{"compound": "LiInGa4Se8", "space_group": "P-42m, tetragonal", "method": "PBEsol0", "theoretical band gap [eV]": 2.29}
{"compound": "Ca2Ga2O5", "space_group": "Ima2, orthorhombic", "system": "+2% biaxial strain in the (001) plane, other dimensions held", "method": "HSEsol", "theoretical band gap [eV]": 3.47}
{"compound": "CuIn5", "space_group": "P4/mmm, tetragonal", "system": "-4.5% biaxial strain in the (100) plane", "method": "r²SCAN", "theoretical band gap [eV]": 0.00}
{"compound": "SiGe", "space_group": "P-6m2, hexagonal", "system": "+0.75% biaxial strain in the (10-10) plane", "method": "evGW0@r²SCAN", "theoretical band gap [eV]": 0.92, "experimental value": "Si0.5Ge0.5 (alloy, amorphous): optical gap 1.45 eV (film, hydrogenated a-Si,Ge:H, about 50 at.% Ge, glow discharge, Tauc plot)"}
{"compound": "YFe2Ge2", "space_group": "I4/mmm, tetragonal", "system": "on the lattice of YPt2Ge2", "method": "vdW-DF-cx", "theoretical band gap [eV]": 0.00, "experimental value": "unstrained YFe2Ge2 (ThCr2Si2 type, I4/mmm): band gap 0 eV (a metal, no gap)"}
{"compound": "Zr2WTi2C5", "space_group": "R3m", "system": "+2% uniaxial strain along [0001]", "method": "revTPSS", "theoretical band gap [eV]": 0.00}
{"compound": "TlRbK2Cl4", "space_group": "P2/m, monoclinic", "method": "HSE", "theoretical band gap [eV]": 5.18}
{"compound": "chalcopyrite CdGeAs2", "space_group": "I-42d", "system": "at 2 GPa", "method": "evGW@r²SCAN", "theoretical band gap [eV]": 0.70, "experimental value": "CdGeAs2 (I-42d) at ambient pressure: band gap 0.53 eV"}